Calculations on Ag substituting for Pd in Pd2Si (space group Fm-3m) (1 in 16) with MACE-MPA-0 (machine-learned potential) yield a substitutional energy of 1.55 eV.
Calculations on ScInAlN3 (space group P3m1) with r²SCAN yield a calculated maximum gap around the Fermi energy of 2.149 eV and a calculated highest occupied to lowest unoccupied eigenvalue gap of 2.149 eV.
With LDA, we obtain for Ge substituting for Al in GaAlAsSb (space group R3m) (1 in 7) (remark: doubtful: it includes the strain energy of another functional's geometry) a substitutional energy of 1.47 eV.
With HSE06@PBE, we obtain for a sheet of monoclinic InSe (space group C2/m) (2 layers) a calculated band gap of 2.11 eV. Measurements on InSe (R3m) find a band gap of 1.55 eV (nanostructure, 4 layers, 300 K, Photoluminescence).
Calculations on B2 HfOs (110) (11.4 Å film) with r²SCAN (remark: doubtful: it includes the strain energy of another functional's geometry) yield a surface energy of 2.85 J/m².
With r²SCAN, we obtain for Nb4AsP3 (space group Cm) a formation energy of -1.02 eV/atom.
Calculations on a 2D sheet of In2SeS (space group P3m1) (4 layers) with GLLB-SC yield an orientationally averaged effective hole mass (harmonic average) of 2.205 m_0.
With r²SCAN, we obtain for Pb(As) (site 2 of 2) in Nb3AsP2 (space group Imm2) (25% Pb) a unit-cell parameter a of 3.427 Å, a lattice parameter b of 10.20 Å, a cell length c of 11.57 Å, a mean dopant–neighbour distance over the 6 closest atoms of 2.752 Å and a per-atom volume change ΔV/V0 of 2.359 %.